First-principles data

optB88-vdW run on TiF2Br2 in Cmmm finished: volume per atom = 24.6 Å³ per atom
PET-OMat-S (machine-learned potential) run on MgCdZn4S4Se2 in C222 finished: volume per atom = 22.8 Å³ per atom
GGA-PBE run on Hg3CdSe2Te2 in Cmm2, orthorhombic finished: volume per atom = 33.6 Å³ per atom
PET-MAD-S 1.6 (machine-learned potential) run on TiZnCu2Se4 in C2, monoclinic finished: volume per atom = 22.0 Å³ per atom
GGA-PBEsol run on Zn2CdMgO4 in Pm, monoclinic finished: volume per atom = 12.8 Å³ per atom
GFN1-xTB (tight binding) run on luzonite-type In0.25Ga0.75As finished: volume per atom = 24.3 Å³ per atom
SevenNet-0 (machine-learned potential) run on PbSnSSe in Cm finished: volume per atom = 27.6 Å³ per atom
optB86b-vdW run on HfSeTe in P3m1 finished: volume per atom = 27.4 Å³ per atom
GFN1-xTB (tight binding) run on zinc-blende AlP in F-43m finished: volume per atom = 21.5 Å³ per atom
GGA-PBE run on cubic double perovskite BiInCs2Cl6 finished: volume per atom = 37.8 Å³ per atom
rev-vdW-DF2 run on Ta2WMo3C3N3 in P31m finished: volume per atom = 10.3 Å³ per atom
PET-OMAD-S (machine-learned potential) run on LuTe in P6_3/mmc, hexagonal finished: volume per atom = 26.5 Å³ per atom [experiment: LuTe (Fm-3m): volume 26.48 Å³/atom (diffraction)]
rigid-ion Morse (force field) run on rutile (TiO2) finished: volume per atom = 10.5 Å³ per atom [experiment: volume 10.41 Å³/atom (diffraction)]
r2SCAN+D3(BJ)-ATM run on Zr2S2SeTe in Pm finished: volume per atom = 26.0 Å³ per atom
GGA-PBEsol run on FeB-type HfSi finished: volume per atom = 16.7 Å³ per atom [experiment: volume 16.97 Å³/atom (diffraction)]
GGA-PBEsol run on Ti2TaGe3 in P2/c finished: volume per atom = 16.2 Å³ per atom